Calculated properties

Within HSE, neutral scandium on the indium site in scandium indium nitride Sc<sub>2</sub>InN<sub>3</sub> in C2/m (24-atom supercell) is found to have a theoretical largest gap near E<sub>F</sub> of 1.942 eV and a theoretical HOMO-LUMO energy gap ΔE<sub>HL</sub> of 1.942 eV.
Within GGA-PBE, the iron scandium sulfide FeSc<sub>2</sub>S<sub>4</sub> in Fd-3m is found to have a ΔH<sub>f</sub> of -1.4 eV atom⁻¹.
Within AM05, HfNbTiGeO<sub>8</sub> in P222 (remark: doubtful: it includes the strain energy of another functional's geometry) is found to have an energy of mixing ΔE<sub>mix</sub> (reference states: HfNbTi<sub>2</sub>O<sub>8</sub> and HfNbGe<sub>2</sub>O<sub>8</sub>, both in space group P422) of -26.37 meV per atom.
Within vdW-DF, neutral lithium on the manganese site in lithium magnesium manganese oxide Li<sub>2</sub>MgMn<sub>3</sub>O<sub>8</sub> in R-3m (28-atom supercell) is found to have a theoretical largest gap near E<sub>F</sub> of 0.244 eV and a theoretical HOMO-LUMO energy gap ΔE<sub>HL</sub> of 0.000 eV.
A (100)-oriented surface of cobalt zirconium silicide Co<sub>2</sub>ZrSi<sub>2</sub> in I4/mmm (thickness t = 5.6 Å) was studied in GGA-PBE, where its WF equals 4.5 eV.
Si<sub>5</sub>C<sub>3</sub> in P-43m was studied in revPBE, where its enthalpy of mixing ΔH<sub>mix</sub> with respect to pure Fd-3m silicon and Fd-3m carbon equals 159.3 meV per atom.
ZB indium arsenide was studied in revPBE (remark: doubtful), where its highest phonon frequency at q = 0 for the cell used in the calculation equals 192.3 1/cm.
A neutral vacant bismuth site (site 1 of 5) in Bi<sub>5</sub>SbSeTe<sub>5</sub> in P3m1 (vs. pure elements, 36 atoms/cell) was studied in MACE-MPA-0+D3(BJ) (machine-learned potential), where its E<sub>form</sub> equals 1.3 eV.
SrMgO4 in P21/c was studied in GGA-PBE, where its electron effective mass equals 1.19 m_0.
Co<sub>2</sub>NiAl intermetallic in I4/mmm was studied in EAM (force field), where its average volume per atom equals 12 Å³/atom.
Within r²SCAN, HfVN2 in Pmmn is found to have a DOS within ~0.2 eV of E<sub>F</sub> of 0.449 states/eV per atom.
Within HSE06@PBE, a sheet of SnGeSe2 in Pmc21 (1 layer) (remark: doubtful) is found to have an ionization energy of 4.6 eV.
Within HSE, the lead tin telluride PbSnTe<sub>2</sub> in R-3m is found to have a theoretical E<sub>g</sub>^dir of 0.744 eV.
Within rSCAN, a neutral vacant magnesium site in magnesium lead selenide MgPb<sub>3</sub>Se<sub>4</sub> in R-3m (vs. pure elements, 32 atoms/cell) (remark: doubtful: it includes the strain energy of another functional's geometry) is found to have an E<sub>form</sub> of 3.6 eV.
Within DFT-LDA, a slab model of the (010) surface of strontium calcium hydride SrCaH<sub>4</sub> (approximately 14 Å thick, indexed in the ordered unit cell, with Cl on the outermost H sites) is found to have an electron affinity χ of 2.8 eV.
Within PW91, phosphorus substituting for tellurium in a sheet of platinum ditelluride (PtTe<sub>2</sub>) (7.14% P substitution) is found to have a WF of 4.6 eV.
Bi<sub>4</sub>Se<sub>4</sub>I<sub>3</sub>Br in Pm was studied in MS2 (remark: doubtful: the cell and its end members may not have kept one structure), where its energy of mixing ΔE<sub>mix</sub> (reference states: BiSeI and BiSeBr, both in space group Pnma) equals 2.452 meV per atom.
A (10-11)-oriented surface of nickel subsulfide (Ni<sub>3</sub>S<sub>2</sub>) in R32 (thickness t = 4.1 Å) was studied in r²SCAN, where its WF equals 4.7 eV.
Within r²SCAN, the (010) surface of HfFeSi in Pnma (3.9 Å film) (remark: doubtful) is found to have a WF of 4.3 eV.
Within HSE03, BiSbSTe<sub>2</sub> in R3m is found to have a theoretical E<sub>g</sub>^dir of 0.615 eV.
Within DFT-LDA, a sheet of InTe in P-6m2 (1 layer) is found to have a directional harmonic mean hole mass ⟨1/m<sub>h</sub>*⟩⁻¹ of 4.126 m_0.
Within GGA-PBE, TaNbS<sub>2</sub>Se<sub>2</sub> in C2/m is found to have a DOS within ~0.2 eV of E<sub>F</sub> of 0.505 states/eV per atom.
YInAlGaO<sub>6</sub> in R3 was studied in r²SCAN, where its average volume per atom equals 11 Å³/atom.
Within vdW-DF, chromium nitride (CrN) in I4/mmm is found to have a maximum site-projected spin moment of 2.172 μB. Experimentally, CrN (orthorhombic antiferromagnetic, Pnma) has an ordered moment of 2.36 μB (for Cr, neutron diffraction).